First-principles data

We ran PBEsol on Sr2Bi3 [No. 52] and found that its theoretical E_gap is 0.00 eV.
We ran HSE06 on a (11-20) thin film of InAl2NAs2 (slab thickness of about 8 Å, indexed in the ordered cell, As atoms nearest the surface replaced with Sb) and found that its theoretical E_gap is 1.68 eV.
Measurements on V2O5 (Pmmn) find an optical gap of 2.31 eV (powder, diffuse reflectance). When divanadium pentoxide [No. 14] is calculated with sX-LDA, the theoretical E_gap is 3.53 eV.
When the (11-20) surface plane of Zr2Se [No. 194] (5.2 Å thick) is calculated with HISS, the theoretical E_gap is 0.00 eV.
When Fe5Ni [No. 12] is calculated with PBEsol+DMFT (remark: not the ground state), the theoretical E_gap is 0.00 eV.
When the (010) surface plane of CaScAuTe3 [No. 11] (10.3 Å thick) is calculated with HSE06, the theoretical E_gap is 0.81 eV.
We ran HSE12s on the (010) surface of Pt2AuZn6 [C2/m] (5.7 Å film) and found that its theoretical E_gap is 0.00 eV.
When TiNb2Sn [No. 216] is calculated with LDA (VWN), the theoretical E_gap is 0.00 eV.
We ran PBEsol on GaAl4N5 [Immm] and found that its theoretical E_gap is 3.02 eV.
We ran PBEsol+DMFT on the (101) surface plane of MnGe2 [No. 140] (13.2 Å thick) and found that its theoretical E_gap is 0.00 eV.
We ran HSE06@PBE on the (100) surface plane of Zn3SSeTe [No. 44] (8.1 Å thick) and found that its theoretical E_gap is 2.43 eV.
We ran rSCAN on Mg2Si3O8 [C2/m] and found that its theoretical E_gap is 6.20 eV.
Experiment gives bulk CoGe (P213) a band gap of 0 eV (metallic, no gap). When the (001) surface plane of cobalt monogermanide [No. 62] (12.1 Å thick) is calculated with HSE06, the theoretical E_gap is 0.00 eV.
When bulk MnNi3 (ordered fcc, Pm-3m) is measured, the band gap is 0 eV (metallic, no gap). When the (311) surface plane of L12 MnNi3 [No. 221] (4.2 Å thick) is calculated with vdW-DF, the theoretical E_gap is 0.00 eV.
When the (101) surface of InGa2Sn [P4/nmm] (8.2 Å film) is calculated with HSE06, the theoretical E_gap is 0.00 eV.
We ran EV93 on YSiO [R-3m] and found that its theoretical E_gap is 0.74 eV.
When the (11-20) surface of PtAuAg2 [P-6m2] (7.0 Å film) is calculated with r2SCAN, the theoretical E_gap is 0.00 eV.
When the (110) surface of AgAuPdSn [F-43m] (4.6 Å film) is calculated with HISS, the theoretical E_gap is 0.00 eV.
When Rb2KNaPb4Sb4 [Cm] is calculated with LDA, the theoretical E_gap is 0.16 eV.
When Sc4Pd4SnPb [No. 83] is calculated with rVV10, the theoretical E_gap is 0.00 eV.
We ran HSE06 on Sc6RuSe2 [No. 189] and found that its theoretical E_gap is 0.00 eV.
When the (110) surface of WPd5Cu4 [P4/mmm] (3.9 Å film) is calculated with r2SCAN+SOC, the theoretical E_gap is 0.00 eV.
We ran HSE06 on TaMn2Fe2Cd [No. 5] and found that its theoretical E_gap is 0.00 eV.
When the (11-20) surface plane of RaCa2As2 [No. 164] (12.2 Å thick) is calculated with vdW-DF-cx, the theoretical E_gap is 0.86 eV.